Crystal & Space group & Case & Functional & Remark & Result & measured \\
\hline
PtNiSi2 & Pmc21, #26 & - & RPBE & doubtful: the average over energy may be far from the value at the Fermi level itself, and can even change the other way & density of states within about 0.4 eV of the Fermi level 0.291 states/eV per atom & - \\
W2V2Se3Te5 & P3m1, #156 & no spin & LAK & doubtful & density of states within about 0.4 eV of the Fermi level 0.467 states/eV per atom & - \\
NbPt3S6Se2 & P2/m, #10 & - & DFT-PBE & doubtful & density of states within about 0.4 eV of the Fermi level 0.355 states/eV per atom & - \\
Pb2CGe & Cm & -2% biaxial strain in the (100) plane & DFT-PBEsol & doubtful & density of states within about 0.4 eV of the Fermi level 0.327 states/eV per atom; energy relative to the unstrained cell 5.092 meV/atom & - \\
MnFe3Ni3Co & Pmm2, #25 & at 9 GPa & DFT-PBEsol & - & density of states within about 0.4 eV of the Fermi level 1.268 states/eV per atom; spin polarisation near the Fermi level -19.32 %; largest spin moment on one atom 2.582 μB & - \\
KCoF3 & P4/mmm, #123 & - & MS2 & - & density of states within about 0.4 eV of the Fermi level 0.700 states/eV per atom; largest spin moment on one atom 2.646 μB & ordered moment = 3.33 μB (powder, for Co, neutron diffraction) \\
La4Ga2N5 & C2/m, #12 & - & DFT-PBEsol & - & density of states within about 0.4 eV of the Fermi level 0.127 states/eV per atom & - \\
Cd6SeTe5 & P2/m, #10 & - & DFT-PBEsol & doubtful & density of states within about 0.4 eV of the Fermi level 0.317 states/eV per atom & - \\
WMo2VS8 & Pmm2, #25 & - & GFN1-xTB (tight binding) & - & density of states within about 0.4 eV of the Fermi level 0.439 states/eV per atom & - \\
BaSr2Ru3O9 & Cmmm, #65 & - & MS2 & - & density of states within about 0.4 eV of the Fermi level 0.307 states/eV per atom; spin polarisation near the Fermi level -54.01 %; largest spin moment on one atom 1.344 μB & - \\
RuCoNi2Si8 & P2/m, #10 & -1% biaxial strain in the (001) plane & DFT-PBEsol & - & density of states within about 0.4 eV of the Fermi level 0.247 states/eV per atom & - \\
HfSiCSn & P3m1, #156 & on the lattice of GeSiCSn & DFT-PBEsol & - & density of states within about 0.4 eV of the Fermi level 0.470 states/eV per atom & - \\
BaCuFeAs2 & F222, #22 & on the lattice of BaAgFeAs2 & RPBE & - & density of states within about 0.4 eV of the Fermi level 0.405 states/eV per atom; largest spin moment on one atom 2.978 μB & - \\
W2MoReS8 & P3m1 & -2.4% uniaxial strain along [11-20] & GFN1-xTB (tight binding) & - & density of states within about 0.4 eV of the Fermi level 0.284 states/eV per atom & - \\
HfTiC2 & Cm, #8 & - & DFT-PBE & - & density of states within about 0.4 eV of the Fermi level 0.157 states/eV per atom & - \\
TaW2MoS8 & P-6m2 & - & DFT-PBEsol & - & density of states within about 0.4 eV of the Fermi level 0.173 states/eV per atom & - \\
LuCu4Al8 & I4/mmm & - & rev-vdW-DF2 & - & density of states within about 0.4 eV of the Fermi level 0.271 states/eV per atom & - \\
Au4In7Sb & Amm2, #38 & at 3 GPa & DFT-PBEsol & - & density of states within about 0.4 eV of the Fermi level 0.314 states/eV per atom & - \\
Ti3C2Ge & P63/mmc, #194 & -3% uniaxial strain along [1-100] & DFT-r2SCAN & - & density of states within about 0.4 eV of the Fermi level 0.300 states/eV per atom & - \\
PdRuFe4 & Cmme & +2.4% biaxial strain in the (001) plane, other dimensions held & DFT-PBE & - & density of states within about 0.4 eV of the Fermi level 0.993 states/eV per atom; spin polarisation near the Fermi level -18.72 %; largest spin moment on one atom 2.811 μB; mean in-plane stress, positive in tension 8.718 GPa & - \\
W2TiReS8 & P3m1, #156 & - & DFT-PBEsol & doubtful & density of states within about 0.4 eV of the Fermi level 0.304 states/eV per atom; spin polarisation near the Fermi level 9.38 %; largest spin moment on one atom 0.245 μB & - \\
TaNbCo6Al4 & Pmm2, #25 & - & DFT-r2SCAN & - & density of states within about 0.4 eV of the Fermi level 0.374 states/eV per atom; spin polarisation near the Fermi level 64.06 %; largest spin moment on one atom 1.056 μB & - \\
Cu3Zn3OS5 & P3m1 & - & PBE+D3(BJ) & - & density of states within about 0.4 eV of the Fermi level 0.227 states/eV per atom & - \\
Cr7MoN8 & Cm, #8 & +1.5% biaxial strain in the (001) plane & DFT-PBE & doubtful & density of states within about 0.4 eV of the Fermi level 0.617 states/eV per atom; energy relative to the unstrained cell 5.530 meV/atom; mean in-plane stress, positive in tension 6.901 GPa & - \\
VMoGe4 & Pmc21, #26 & - & DFT-r2SCAN & - & density of states within about 0.4 eV of the Fermi level 0.434 states/eV per atom & - \\
WMo2N3 & C2/m, #12 & +5.4% shear strain between [100] and [010] & DFT (LDA) & - & density of states within about 0.4 eV of the Fermi level 0.473 states/eV per atom & - \\
CdI2-type FeCl2 & - & - & rev-vdW-DF2 & - & density of states within about 0.4 eV of the Fermi level 0.813 states/eV per atom; largest spin moment on one atom 3.491 μB & FeCl2 (hexagonal, R-3m): ordered moment = 4.4 μB (for Fe, neutron diffraction) \\
HfTi2VO8 & Cmmm, #65 & - & DFT-PBE & doubtful & density of states within about 0.4 eV of the Fermi level 0.266 states/eV per atom; spin polarisation near the Fermi level 96.82 % & - \\
Nb3Ru6Co2Ni & Pmm2, #25 & - & DFT-PBE & - & density of states within about 0.4 eV of the Fermi level 1.022 states/eV per atom & - \\
Ru2Cl3Br3 & Pm, #6 & -0.5% biaxial strain in the (001) plane & PBE+D3(BJ) & doubtful & density of states within about 0.4 eV of the Fermi level 0.572 states/eV per atom & - \\
PdS2 & Pbca & - & optB88-vdW & - & density of states within about 0.4 eV of the Fermi level 0.208 states/eV per atom & - \\
GaAlBAs3 & P63mc & - & PBE+D3(BJ) & - & density of states within about 0.4 eV of the Fermi level 0.361 states/eV per atom & - \\